DFT results

Crystal, Space group, Case, Functional, Remark, Volume per atom [Å³ per atom], measured
yttrium selenide (Y2Se3), "C2/m, No. 12", +3% biaxial strain in the (001) plane, DFT-r2SCAN, -, 30, -
Cu, "Fm-3m, No. 225", -1% uniaxial strain along [001], AM05, -, 11, unstrained Cu (Fm-3m): volume = 11.81 Å³/atom (diffraction)
intermetallic Ti2Pb, "Cmcm, No. 63", -, DFT-r2SCAN, -, 19, -
iridium zinc germanide (IrZn2Ge), "P63/mmc, No. 194", -, DFT-HSE06, -, 16, -
Ga4PBiSb2, "Pmm2, No. 25", -, DFT-PBEsol, -, 27, -
intermetallic BaCd2, "P6/mmm, No. 191", -, DFT-HSE06, doubtful: it relaxed to a cell whose proportions differ from the given one's by over 8%, 34, -
AlB2-type ZrB2, P6/mmm, -, r²SCAN+rVV10, -, 10, volume = 10.18 Å³/atom (diffraction)
In3Al2As4Sb, "R3m, No. 160", -, HSE03, -, 27, -
tin lead sulfide (Sn3PbS8), "P422, No. 89", -, DFT-r2SCAN, -, 23, -
Sc2CuAgSn2S6, "Cm, No. 8", +1% uniaxial strain along [100], DFT-PBEsol, -, 21, -
BeCd3STe3, R3m, -, PET-OMat-S (machine-learned potential), -, 30, -
AgVO3, Cm, -, DFT-PBEsol, -, 18, AgVO3 (C2/c): volume = 14.08 Å³/atom (diffraction)
W3Ni2, C2/m, -, HISS, -, 13, -
Rb2K2Sr3CaBi4, Fmm2, -, optB88-vdW, -, 46, -
intermetallic HfZrMoPt, "P4mm, No. 99", -, DFT-PBEsol, -, 18, -
Cd3Zn3S2Se4, "P3m1, No. 156", -, PET-OMat-S (machine-learned potential), -, 25, -